Simulation summary

[rigid-ion Morse (force field)] cubic SrTiO₃ (#221), +0.5% uniaxial strain parallel to [111]: volume = 12.1 Å³ per atom [expt.: unstrained SrTiO3 (Pm-3m): volume = 11.85 Å³/atom (diffraction)]
[LDA] Al₄TeSeP₂ (#42): volume = 20.7 Å³ per atom
[PET-OMat-S (machine-learned potential)] AsAlN₂ (#156): frequency of the lowest Γ-point optical mode (negative values denote imaginary frequencies) = 101.8 cm^-1
[r2SCAN] In₅P₃As₂ (#160) (remark: doubtful: it includes the strain energy of another functional's geometry): ΔE_f = -0.37 eV/atom
[rev-vdW-DF2] Cr₂SeTe (#99), under uniaxial strain of +2.4% in the [100] direction, other dimensions fixed: calculated energy band gap = 0.00 eV
[PET-OMat-S (machine-learned potential)] NiHg₄ (#229), 3 GPa: frequency of the lowest Γ-point optical mode (negative values denote imaginary frequencies) = 15.65 cm^-1
[PET-OMAD-S+D3(BJ) (machine-learned potential)] Ti3Si3N8 (P-6) (remark: without LO-TO splitting): highest optical phonon frequency at Γ = 966 cm^-1
[PBE+D3(BJ)] TlGaS₂ (#187): mass per unit volume = 5.751 g cm⁻³, ⟨d_NN⟩ = 2.483 Å, lattice parameter a = 3.780 Å, c lattice constant = 15.78 Å, average distance from the Tl site to its 4 nearest neighbors = 2.635 Å [expt.: TlGaS2 (C2/c): density = 5.72 g/cm³ (single crystal, 293 K)]
[PBEsol] MgZnO₂ (#12): lattice parameter a = 9.957 Å, b = 3.003 Å, c lattice constant = 5.187 Å, mass per unit volume = 5.292 g cm⁻³, ⟨d_NN⟩ = 2.109 Å, cell angle beta (conventional cell) = 100.0 °
[PBE+U] K₂Cr₈O₁₇ (#12): calculated gap between occupied and unoccupied bands at the sampled k-points (may overestimate the band gap, reported as 0 below 0.1 eV) = 0.00 eV
[LDA] Tl₂PbSe₃ (#2), using the Tl₂SnSe₃ cell parameters: calculated energy band gap = 0.00 eV
[PBE+D3(BJ)] Zn₂STe (#156), (112̄0) plane strained biaxially by -2.25% (remark: doubtful: the gap is so narrow that the bands may be inverted): harmonic mean of the directional hole effective masses = 0.263 m_0